DFT results

DFT-r2SCAN run on NiSc4N3 [#129] (remark: the magnetic order is undecided) finished: largest atomic magnetic moment = 0.18 μ_B, μ_0M = 0.05 T, absolute value of the spin polarization at E_F = 7 %, energy of the lowest non-ferromagnetic order relative to the ferromagnetic state = 0.0 meV per magnetic atom
r²SCAN+rVV10 run on Cd2AuGaTe4 [#121] finished: E_f = -0.36 eV atom⁻¹
DFT-r2SCAN run on ZnGa2HfN4 [#121], temperature: 300 finished: c-axis lattice thermal conductivity at 300 K from the Boltzmann transport equation with r2SCAN = 41.78 W/(m K)
DFT-r2SCAN run on Na3Re4O12 [#204] finished: magnetic moment per atom = 0.00 μ_B/atom
DFT-r2SCAN run on TiNiPd2 [#123], (111) face, ISPIN = 1 finished: work function φ = 4.97 eV
revTPSS run on Co20Os2ZnB6 [#225] finished: calculated density = 10.19 g/cm³, Fermi-level density of states = 0.68 per eV per atom
HSE06+D3 run on winstanleyite (TiTe3O8) finished: V/N = 13.3 Å³ per atom [experiment: volume 13.70 Å³/atom (diffraction)]
r²SCAN+rVV10 run on MgBeSe2 [#122], temperature: 300 finished: max. principal κ_L (300 K, BTE, r2SCAN) = 19.38 W/(m K), κ_L (avg., isotopically pure, 300 K, r2SCAN-BTE) = 20.41 W/(m K), τ_4ph⁻¹/τ_tot⁻¹ for heat-carrying modes (r2SCAN-BTE, T = 300 K) = 7.0 %, κ-weighted median phonon MFP (r2SCAN, BTE, 300 K) = 107.8 nm, BTE-calculated LTC along the a axis at 300 K using r2SCAN = 19.38 W/(m K), phonon thermal conductivity along b at 300 K from r²SCAN Boltzmann transport calculations = 19.38 W/(m K)